compound; symmetry; system; functional; remark; theoretical band gap [eV]; measured
BaSrHfZrO6; P4/nmm; -; DFT-HSE06; -; 4.9; -
Sn2GePb; P3m1, trigonal; uniaxial strain ∥ [0001]: -3%; DFT-PBE; -; 0.0; -
zirconium hafnium oxide ZrHfO4; P-4m2, tetragonal; +2% biaxial strain parallel to (001); HSE06@PBE; -; 5.9; -
tin titanium phosphide Sn3Ti3P8; P-6, hexagonal; external pressure of 1 GPa; DFT-PBE; -; 0.0; -
Zr2Ti2Si3Ge; Pm, monoclinic; shear strain of +2.25% between the [100] and [001] directions; PW91; -; 0.0; -
VSn2PtS8; -; sheet, -1.6% biaxial strain in its plane; DFT (LDA); -; 0.0; -
intermetallic CuAl2; I4/mmm, tetragonal; (001) biaxial strain, ε_∥ = +2.4%, ε_⊥ = 0; PW91; -; 0.0; unstrained CuAl2 (CuAl2 type, I4/mcm): band gap 0 eV (a metal, no gap)
ScGeSbTe4; -; sheet; PBE+D2; -; 0.4; -
indium bismuth fluoride InBiF4; Cmmm, orthorhombic; -; HSEsol; -; 2.0; -
MoP; P-6m2; -; WC+SOC; -; 0.0; band gap 0 eV (a metal, no gap)
MgSb2O6; P-421m, tetragonal; -; PBE+D3(BJ); doubtful: the gap is so narrow that the bands may be crossed or inverted; 0.1; MgSb2O6 (P42/mnm): optical gap 4.3 eV (powder, optical)
rocksalt CsCl; -; -1% biaxial strain parallel to (001); GW (G0W0@PBE); -; 7.6; unstrained CsCl (Pm-3m): band gap 8.3 eV
strontium aluminum titanium oxide SrAl2TiO6; P4/mmm, tetragonal; -; DFT-HSE06; -; 1.3; -
indium telluride InTe; P63/mmc, hexagonal; -; GW (G0W0@PBE); doubtful: the step to a band edge, which was taken from another method's bands, may not hold here; 0.7; InTe (P63/mmc): band gap 2.1 eV (film, 1 layer, scanning tunnelling spectroscopy)
InSbPAs; Pmm2, orthorhombic; -; HSE06+SOC; -; 0.0; -
magnesium cadmium selenide MgCd2Se3; P21, monoclinic; uniaxial strain ∥ [010]: +0.5%; HSE03; -; 2.0; -
hafnium tungsten nitride HfWN2; P-6, hexagonal; +2.25% biaxial strain parallel to (0001); PW91; -; 0.0; -
titanium molybdenum germanide TiMoGe; P-62m, hexagonal; -; AM05; -; 0.0; -
In4Te2SeS; P3m1, trigonal; -; PBE+D3(BJ); doubtful: the gap is so narrow that the bands may be crossed or inverted; 0.1; -
3C-SiC; -; -; GW (G0W0@PBE); -; 2.2; band gap 2.36 eV (3C, 298 K)
WMoS3Se; -; ultrathin sheet, uniaxial strain of -0.8% in the sheet plane, transverse to the shortest primitive vector; PBE0@PBE; -; 2.9; -
magnesium chloride MgCl2; -; ultrathin sheet; DFT-PBEsol; -; 5.9; -
iron chloride FeCl2; P42/mnm, tetragonal; -; DFT-PBEsol; not the ground state; 0.0; -
gallium antimonide GaSb; I-4m2, tetragonal; external pressure of 0.5 GPa; optB88-vdW; -; 0.0; GaSb (sphalerite, F-43m) at ambient pressure: band gap 0.7 eV